HSE run on Pb7S2Te5 [P-1], In incorporated on the Pb sublattice (next to 3 S and 3 Te), 1 in every 14 substituted finished: calculated largest gap near E_F = 0.462 eV, calculated energy separation between the highest filled and lowest empty states = 0.000 eV
HSE run on Ca2Ta2O7 [Fd-3m], Au incorporated on the Ta sublattice, 1 in every 8 substituted finished: calculated largest gap near E_F = 1.611 eV, calculated energy separation between the highest filled and lowest empty states = 1.299 eV
vdW-DF3-opt2 run on CdZn3S4 [P-4m2] finished: calculated largest gap near E_F = 1.527 eV, calculated energy separation between the highest filled and lowest empty states = 1.527 eV [measured: Cd0.25Zn0.75S (alloy, P63mc): band gap 3.2 eV (film, optical absorption)]
DD-r²SCANH run on K2LiAlP2 [Ibam] finished: calculated largest gap near E_F = 3.248 eV, calculated energy separation between the highest filled and lowest empty states = 3.248 eV
Hartree-Fock run on ZnGeO3 [Pnma], Ag substituting for Zn, 1 in 8 (remark: doubtful) finished: calculated largest gap near E_F = 12.70 eV
HSE run on ThZrTiO6 [Cm], neutral Ti-on-Th antisite defect, 36-atom supercell finished: calculated largest gap near E_F = 4.943 eV, calculated energy separation between the highest filled and lowest empty states = 4.943 eV
r²SCANh run on In2GaP3 [P21], Al incorporated on the Ga sublattice, 1 in every 4 substituted finished: calculated largest gap near E_F = 1.863 eV, calculated energy separation between the highest filled and lowest empty states = 1.863 eV
r²SCAN run on HfSiC2 [P3m1] finished: calculated largest gap near E_F = 1.053 eV, calculated energy separation between the highest filled and lowest empty states = 1.053 eV
rev-vdW-DF2 run on TiSn3S8 [P-3m1], Se incorporated on the S sublattice (site 3 of 4), 1 in every 24 substituted finished: calculated largest gap near E_F = 0.419 eV, calculated energy separation between the highest filled and lowest empty states = 0.419 eV
GGA-PBEsol run on Cs5Nb2S4Cl9 [Immm], I incorporated on the Cl sublattice (site 2 of 3), 1 in every 18 substituted finished: calculated largest gap near E_F = 1.626 eV, calculated energy separation between the highest filled and lowest empty states = 1.626 eV
HSE run on MgAg2SnSe4 [I-42m], Pb incorporated on the Ag sublattice, 1 in every 10 substituted finished: calculated largest gap near E_F = 1.061 eV, calculated energy separation between the highest filled and lowest empty states = 0.000 eV
TASK run on K2AuBi [Cmcm], Zn incorporated on the Au sublattice, x_Zn = 25% finished: calculated largest gap near E_F = 1.399 eV, calculated energy separation between the highest filled and lowest empty states = 0.000 eV
r²SCAN+D3(BJ) run on MgZn6O7 [R3m], neutral Zn vacancy (site 3 of 6), 42-atom cell (remark: doubtful: the moment doesn't fit the electron count, so bands are partly filled on this k-mesh) finished: calculated largest gap near E_F = 1.067 eV, calculated energy separation between the highest filled and lowest empty states = 0.000 eV
HSE run on Ga2Al3N5 [C2/m] finished: calculated largest gap near E_F = 3.948 eV, calculated energy separation between the highest filled and lowest empty states = 3.948 eV [measured: Ga2Al3N5 (alloy, P63mc): band gap 5.0 eV (film, 10 K, band-edge photoluminescence peak)]
HSE run on In2AlSb3 [Cm] finished: calculated largest gap near E_F = 0.856 eV, calculated energy separation between the highest filled and lowest empty states = 0.856 eV
WC run on Ga3Al2P2As3 [Cm], Te incorporated on the P sublattice (site 1 of 2), 1 in every 6 substituted finished: calculated largest gap near E_F = 1.266 eV, calculated energy separation between the highest filled and lowest empty states = 0.000 eV
TASK run on SiGe [Pmmn], neutral Si-on-Ge antisite defect, 32-atom supercell finished: calculated largest gap near E_F = 0.717 eV, calculated energy separation between the highest filled and lowest empty states = 0.717 eV [measured: Si0.5Ge0.5 (alloy, amorphous): optical gap 1.45 eV (film, hydrogenated a-Si,Ge:H, about 50 at.% Ge, glow discharge, Tauc plot)]
HSE03 run on Hf3S2Se2Te2 [C2], neutral S-on-Te antisite defect, 27-atom supercell finished: calculated largest gap near E_F = 0.818 eV, calculated energy separation between the highest filled and lowest empty states = 0.818 eV
GGA-PBEsol run on SrTi2O5 [C2], neutral Ti vacancy (site 3 of 3), 48-atom supercell (remark: doubtful) finished: calculated largest gap near E_F = 1.869 eV
HSE run on CsLuTe2 [R-3m], neutral Te self-interstitial, 28-atom supercell finished: calculated largest gap near E_F = 2.303 eV, calculated energy separation between the highest filled and lowest empty states = 2.303 eV
LDA run on Zn4B6O13 [I-43m], Se incorporated on the O sublattice (4-fold site), x_Se = 7.69% finished: calculated largest gap near E_F = 4.566 eV, calculated energy separation between the highest filled and lowest empty states = 4.566 eV [measured: undoped Zn4B6O13 (I-43m): band gap 5.82 eV (powder, absorption spectroscopy)]
HSE run on InGa6As7 [Cm] finished: calculated largest gap near E_F = 0.886 eV, calculated energy separation between the highest filled and lowest empty states = 0.886 eV
MGGAC run on Ca2Ga2O5 [Ima2] finished: calculated largest gap near E_F = 3.319 eV, calculated energy separation between the highest filled and lowest empty states = 3.319 eV
HSE run on Cd3SbClI2 [Pm] finished: calculated largest gap near E_F = 1.342 eV, calculated energy separation between the highest filled and lowest empty states = 1.342 eV
HSE run on 2H-MoTe2 [P63/mmc], Se substituting for Te, 2.78% Se finished: calculated largest gap near E_F = 1.196 eV, calculated energy separation between the highest filled and lowest empty states = 1.196 eV [measured: undoped MoTe2 (P63/mmc): band gap 0.94 eV (room-temperature photoluminescence)]
HSE run on Y3Sc4N7 [R-3m] finished: calculated largest gap near E_F = 0.884 eV, calculated energy separation between the highest filled and lowest empty states = 0.884 eV
GW (G₀W₀@r²SCAN) run on K2SiAs2 [Ibam], Se substituting for As, 1 in 12 (remark: doubtful) finished: calculated largest gap near E_F = 1.100 eV
BEEF-vdW run on Ba3V2O8 [R-3m] finished: calculated largest gap near E_F = 3.802 eV, calculated energy separation between the highest filled and lowest empty states = 3.802 eV [measured: optical gap 4.0 eV (rhombohedral, fundamental absorption boundary, optical absorption)]
HSE run on Al4P3As [Pmm2] finished: calculated largest gap near E_F = 2.013 eV, calculated energy separation between the highest filled and lowest empty states = 2.013 eV
r²SCAN+D3(BJ) run on Ga3Al5As8 [Pm], neutral As vacancy (site 5 of 8), 64-atom supercell finished: calculated largest gap near E_F = 0.942 eV, calculated energy separation between the highest filled and lowest empty states = 0.000 eV
HSEsol run on Ga4As3Bi [P-43m], Sb incorporated on the Bi sublattice, 1 in every 4 substituted finished: calculated largest gap near E_F = 0.306 eV, calculated energy separation between the highest filled and lowest empty states = 0.306 eV
EV93 run on MgZn7S5Se3 [Cm], neutral Se vacancy (site 3 of 3), 32-atom supercell finished: calculated largest gap near E_F = 2.019 eV, calculated energy separation between the highest filled and lowest empty states = 2.019 eV